Simulation summary

Q: What does PBEsol give for beta-quartz SiO2 ((10-10) biaxial strain, ε = -0.75%)?
A: The calculated minimum vertical band gap is 5.788 eV.
In experiments on unstrained SiO2 (P42/mnm), the optical gap is 8.75 eV (single crystal, 290 K, optical absorption threshold).

Task: estimate the GFN1-xTB (tight binding) result for B2NP [R3m, No. 160] ((0001) biaxial strain, ε = -1.5%).
Answer: volume 8.7 Å³/atom

Q: What does PET-OMat-S (machine-learned potential) give for CoNi3Ge2Si2 [Pm] (remark: without LO-TO splitting)?
A: The top zone-centre optical mode is 393 cm⁻¹.

Q: What does RPBE give for Mn2OSe [P-4m2, No. 115] (remark: doubtful: it includes the strain energy of another functional's geometry)?
A: The formation energy from the elements is -0.95 eV per atom.